First-principles data

Formula & Space group & measured & Functional & Remark & Volume [Å³/atom] \\
\hline
BiTeI & P3m1, No. 156 & - & LDA & - & 36.2 \\
TiRuTe & F-43m, No. 216 & - & r2SCAN & - & 19.0 \\
Pd2SnGe & Pmn21 & - & PET-OMAD-S (machine-learned potential) & - & 17.3 \\
ZrPtNiSi2 & F222, No. 22 & - & PBE & - & 15.1 \\
TiAuCu2 & P4/mmm, No. 123 & - & PET-OMat-S (machine-learned potential) & - & 14.6 \\
In3AlGaP5 & Cm, No. 8 & - & PET-MAD-S 1.6 (machine-learned potential) & - & 23.4 \\
LuTaO4 & P2/c, No. 13 & volume = 11.92 Å³/atom (diffraction) & PET-MAD-S 1.6 (machine-learned potential) & - & 11.8 \\
GeSi11 & P1, No. 1 & - & RPBE & - & 21.0 \\
monoclinic ZrO2 & P21/c & volume = 11.74 Å³/atom (diffraction) & PET-OMAD-S (machine-learned potential) & - & 11.6 \\
In3SbAs2 & Cmc21, No. 36 & - & PBEsol & - & 30.2 \\
NbTaCo6 & P4/mmm, No. 123 & - & PBE & - & 12.0 \\
Sn3Se2Te & Immm, No. 71 & - & PET-OMAD-S (machine-learned potential) & - & 27.9 \\
SrPbHfTiO6 & I-4, No. 82 & - & LDA+U & - & 12.5 \\
IrRh2 & P-3m1, No. 164 & - & PBE & - & 14.2 \\
CdCoTe2 & R3m, No. 160 & - & LDA & not the ground state & 27.5 \\
Ni3PtGeSi3 & Pm, No. 6 & - & PBE & - & 13.4 \\